Calculated properties

Formula	Space group	measured	Method	Atomic volume [Å³ per atom]
Rb2AgRhBr6	P-3m1	-	r2SCAN+rVV10	30.6
Ba2Co(SeO3)3	P-1	-	r2SCAN+U	16.6
tetragonal perovskite NaTaO3	-	NaTaO3 (Pnma): volume = 12.54 Å³/atom (diffraction)	r2SCAN+rVV10	11.8
CaOs2Al10	Cmcm	-	r²SCAN	16.3
Sc3OsC4	Immm, no. 71	volume = 11.51 Å³/atom (293 K, diffraction)	r²SCAN	11.5
Cu3Co3Te2O12	I213	-	r2SCAN+U	11.0
TaRhP	Pnma, no. 62	-	PBEsol	13.9
Rb2AgTaS4	Fddd, no. 70	volume = 29.64 Å³/atom (diffraction)	HSEsol	29.3
BaSr2O3	P-3m1, no. 164	-	r2SCANh	18.4
BaGa2O4	P63	-	r²SCAN	15.7
CsRbSe5	P2_12_12_1, no. 19	-	r2SCAN+rVV10	32.6
Mg2ZrSn	P4/mmm, no. 123	-	r²SCAN	21.2
SrGa2Sb2	P2/m	-	r²SCAN	29.5
CuAu-ordered Ga2AsP	P-4m2	-	HSE06	21.6
TiCo4Al3	I4/mmm, no. 139	-	r²SCAN	11.8
ZnMnIn4S8	Cm	-	r2SCAN+rVV10	23.1